Computed values

crystal & symmetry & system & experimental value & method & remark & result \\
\hline
Ir5 Mo2 Pt1 & No. 38 & Nb$_{\mathrm{Mo}}$ center (site 2 of 2), 1-in-8 replacement & - & DFT (r2SCAN) & - & lattice constant a 4.414 Å; lattice constant b 5.533 Å; lattice constant c 9.544 Å; mean distance from the doped site to its 12 nearest neighbours 2.757 Å; change in volume per atom 0.393 % \\
Ba1 La1 Te2 & No. 160 & Eu$_{\mathrm{Ba}}$ center, 1-in-7 replacement & - & DFT (PBEsol) & - & lattice constant a 4.520 Å; lattice constant c 24.52 Å; mean distance from the doped site to its 6 nearest neighbours 3.324 Å; change in volume per atom -1.353 % \\
Ag2 Cd1 S4 Sn1 & No. 121 & P$_{\mathrm{S}}$ center, 1-in-16 replacement & - & DFT (r2SCAN) & - & lattice constant a 5.723 Å; lattice constant c 11.98 Å; mean distance from the doped site to its 4 nearest neighbours 2.450 Å; change in volume per atom -0.251 % \\
Rb5AgO2Te & P4/mmm & - & - & DFT (r2SCAN) & - & lattice constant a 5.657 Å; lattice constant c 9.601 Å \\
Br1 O2 U1 & - & sheet & - & DFT (PBEsol) & - & lattice constant a 3.967 Å; lattice constant b 4.111 Å; mean distance to the nearest neighbour 2.298 Å; height between the outermost atoms 7.428 Å; mean distance from Br to its 3 nearest neighbours 2.950 Å \\
C1 Co1 Cu1 La2 & No. 123 & - & - & DFT (r2SCAN) & - & lattice constant a 5.311 Å; lattice constant c 3.600 Å \\
ordered Ga$_{0.75}$Al$_{0.25}$Te$_{0.25}$Se$_{0.75}$ & No. 156 & Sb$_{\mathrm{Te}}$ center (next to 3 Al), 1-in-6 replacement & - & r2SCAN+D3(BJ) & - & lattice constant a 3.819 Å; lattice constant c 32.88 Å; mean distance from the doped site to its 3 nearest neighbours 2.640 Å; change in volume per atom -0.545 % \\
Al2 C3 Mo2 Ti3 & No. 160 & - & - & DFT (r2SCAN) & - & lattice constant a 3.037 Å; lattice constant c 48.05 Å \\
Ge1 La3 Pd3 & - & (010) film, approximately 9 Å thick, indexed in the unit cell of the ordered structure & - & DFT (PBEsol) & - & lattice constant a 4.131 Å; lattice constant b 18.75 Å; mean distance to the nearest neighbour 2.728 Å; height between the outermost atoms 6.952 Å \\
LiFeW2O8 & C2/c & - & a = 9.269, b = 11.396, c = 4.894 Å (monoclinic wolframite-type double tungstate, 30 K, neutron powder diffraction, on the paper's own axes) & DFT (r2SCAN) & not the ground state & lattice constant a 9.284 Å; lattice constant b 11.46 Å; lattice constant c 4.892 Å \\
Ba4 P1 Rh1 & No. 2 & - & - & DFT (PBEsol) & - & lattice constant a 4.511 Å; lattice constant b 7.914 Å; lattice constant c 8.026 Å; density 4.179 g/cm³; mean distance to the nearest neighbour 3.053 Å; mean distance from P to its 6 nearest neighbours 3.116 Å \\
Hg1 Te3 Zn2 & No. 9 & - & - & hybrid DFT (HSE06) & - & lattice constant a 7.684 Å; lattice constant b 13.33 Å; lattice constant c 7.683 Å; density 6.388 g/cm³; mean distance to the nearest neighbour 2.687 Å; β of the conventional cell 109.3 ° \\
Ni2 Ta1 Te3 & - & Pd$_{\mathrm{Ni}}$ center (9-fold site) in a sheet, 1-in-12 replacement & - & DFT (r2SCAN) & - & lattice constant a 3.710 Å; lattice constant b 10.77 Å; height between the outermost atoms 3.961 Å; mean distance from the doped site to its 9 nearest neighbours 2.697 Å; change in area per atom 0.730 % \\
LaBSiO5 & P31 & - & a = 6.874, c = 6.717 Å & hybrid DFT (HSE06) & - & lattice constant a 6.834 Å; lattice constant c 6.784 Å \\
O6 Si2 Zr1 & No. 15 & In$_{\mathrm{Si}}$ center, 1-in-8 replacement & - & DFT (r2SCAN) & - & lattice constant a 9.979 Å; lattice constant b 9.278 Å; lattice constant c 5.484 Å; mean distance from the doped site to its 4 nearest neighbours 2.006 Å; change in volume per atom 3.664 % \\
Ca2ZnNAs & P21/m & - & - & DFT (r2SCAN) & - & lattice constant a 6.690 Å; lattice constant b 3.847 Å; lattice constant c 8.010 Å; density 3.960 g/cm³; mean distance to the nearest neighbour 2.209 Å; β of the conventional cell 107.5 ° \\
Ba2 S3 Se1 Ti1 & No. 71 & - & - & DFT (r2SCAN) & - & lattice constant a 4.761 Å; lattice constant b 4.962 Å; lattice constant c 15.79 Å; density 4.429 g/cm³; mean distance to the nearest neighbour 2.638 Å; shortest distance between two atoms 2.381 Å \\
AuAg4Sn & Pm & - & - & DFT (PBEsol) & doubtful: the k-mesh, or the interpolation on it, may be too coarse & lattice constant a 3.096 Å; lattice constant b 4.710 Å; lattice constant c 7.481 Å \\
ordered In$_{0.2}$Ga$_{0.8}$As$_{0.2}$Sb$_{0.8}$ & No. 8 & - & - & DFT (r2SCAN) & - & lattice constant a 7.506 Å; lattice constant b 21.59 Å; lattice constant c 4.345 Å \\
Mg2Ga9Al & P4/mmm & Si substituting for Ga (site 1 of 4), 1 in 18 & - & DFT (r2SCAN) & doubtful: the k-mesh, or the interpolation on it, may be too coarse & lattice constant a 4.068 Å; lattice constant c 12.61 Å; mean distance from the doped site to its 12 nearest neighbours 2.890 Å; change in volume per atom -0.859 % \\
Ta2MoN3 & P-62m & - & - & DFT (r2SCAN) & - & lattice constant a 5.173 Å; lattice constant c 2.893 Å; density 12.38 g/cm³; mean distance to the nearest neighbour 2.060 Å; shortest distance between two atoms 2.012 Å \\
Cr4 Mg1 Mn1 Se8 & No. 119 & Co$_{\mathrm{Cr}}$ center, 1-in-8 replacement & - & DFT (r2SCAN) & - & lattice constant a 7.523 Å; lattice constant c 10.63 Å; mean distance from the doped site to its 6 nearest neighbours 2.447 Å; change in volume per atom -1.463 % \\
calcium pyroniobate & No. 12 & Na$_{\mathrm{Ca}}$ center, 1-in-6 replacement & - & DFT (r2SCAN) & - & lattice constant a 6.763 Å; lattice constant b 9.622 Å; lattice constant c 5.518 Å; mean distance from the doped site to its 6 nearest neighbours 2.403 Å; change in volume per atom 0.286 % \\
TlI3 & Pnma & - & a = 10.599, b = 6.419, c = 9.436 Å (diffraction cell quoted from ICSD 61349, on the paper's own axes) & hybrid DFT (HSE06) & - & lattice constant a 10.63 Å; lattice constant b 6.572 Å; lattice constant c 9.915 Å; density 5.609 g/cm³; mean distance to the nearest neighbour 3.079 Å; shortest distance between two atoms 2.824 Å \\
Mn2 Pd9 Zr1 & No. 123 & Zn$_{\mathrm{Pd}}$ center (site 4 of 4), 1-in-18 replacement & - & DFT (PBEsol) & - & lattice constant a 3.882 Å; lattice constant c 11.75 Å; mean distance from the doped site to its 12 nearest neighbours 2.766 Å; change in volume per atom -0.063 % \\
Al4 Co1 Cu1 Ni2 & No. 99 & - & - & DFT (r2SCAN) & - & lattice constant a 2.883 Å; lattice constant c 11.50 Å \\
Pt2Se3Te & P2/m & - & - & r2SCAN+rVV10 & - & lattice constant a 6.600 Å; lattice constant b 3.815 Å; lattice constant c 10.49 Å \\
In1 Pt2 Sc1 Sr1 & No. 119 & Zr$_{\mathrm{Sc}}$ center, 1-in-5 replacement & - & DFT (r2SCAN) & - & lattice constant a 4.370 Å; lattice constant c 12.00 Å; mean distance from the doped site to its 8 nearest neighbours 2.917 Å; change in volume per atom 0.239 % \\
Ag4 Au5 Ge1 & No. 123 & - & - & DFT (r2SCAN) & - & lattice constant a 2.918 Å; lattice constant c 20.60 Å; density 14.09 g/cm³; mean distance to the nearest neighbour 2.906 Å; shortest distance between two atoms 2.900 Å \\
Sc2Ti2Sn2O & I4/mmm & - & - & DFT (r2SCAN) & - & lattice constant a 4.153 Å; lattice constant c 14.91 Å \\
half-Heusler ZrNiGe & No. 216 & - & - & DFT (r2SCAN) & - & lattice constant a 5.857 Å; density 7.358 g/cm³; mean distance to the nearest neighbour 2.536 Å; shortest distance between two atoms 2.536 Å \\
Ge2 Nb1 O8 Y1 & No. 119 & - & - & DFT (r2SCAN) & - & lattice constant a 6.779 Å; lattice constant c 6.230 Å \\